Task: estimate the PET-MAD-S 1.6 (machine-learned potential) result for orthorhombic Y₃Ge₇ (Cmmm).
Answer: V/N 21 Å³/atom

Task: estimate the r2SCAN result for rhombohedral Tl₄SnSe₈ (R3m) (uniaxial [0001] strain of -0.75%).
Answer: V/N 29 Å³/atom

Task: estimate the PET-MAD-S 1.6 (machine-learned potential) result for tetragonal HfTiO₄ (P4̄2₁m).
Answer: V/N 11 Å³/atom

Task: estimate the PBEsol result for USb2 (Pnma).
Answer: V/N 26 Å³/atom
Experimentally, USb2 (P4/nmm) has a volume of 26.59 Å³/atom (diffraction).

Task: estimate the MACE-MPA-0 (machine-learned potential) result for orthorhombic BaRu₂Ga₅ (Immm) (under biaxial strain of -0.5% in the (001) plane).
Answer: V/N 21 Å³/atom

Q: What does r2SCAN give for tetragonal CaHfN₂ (P4/nmm)?
A: The V/N is 16 Å³/atom.

Q: What does HSE06 give for cubic RaCaScPO₆ (F4̄3m)?
A: The V/N is 12 Å³/atom.

Q: What does MEAM (force field) give for Ni3Fe2Co (Amm2)?
A: The V/N is 11 Å³/atom.

Q: What does PBEsol give for monoclinic Ti₆C₅S (C2/m) (at a pressure of 3 GPa)?
A: The V/N is 11 Å³/atom.

Q: What does r2SCAN give for Zr5TaGe4 (P4/m) (+2% biaxial strain in the (001) plane)?
A: The V/N is 19 Å³/atom.

Q: What does r2SCAN give for orthorhombic Ca₂SnO₄ (Pbam) (under biaxial strain of -1.5% in the (001) plane)?
A: The V/N is 13 Å³/atom.
In experiments on unstrained Ca2SnO4 (Pbam), the volume is 13.02 Å³/atom (diffraction).

Q: What does HSE06 give for CdIrF6 (R-3)?
A: The V/N is 15 Å³/atom.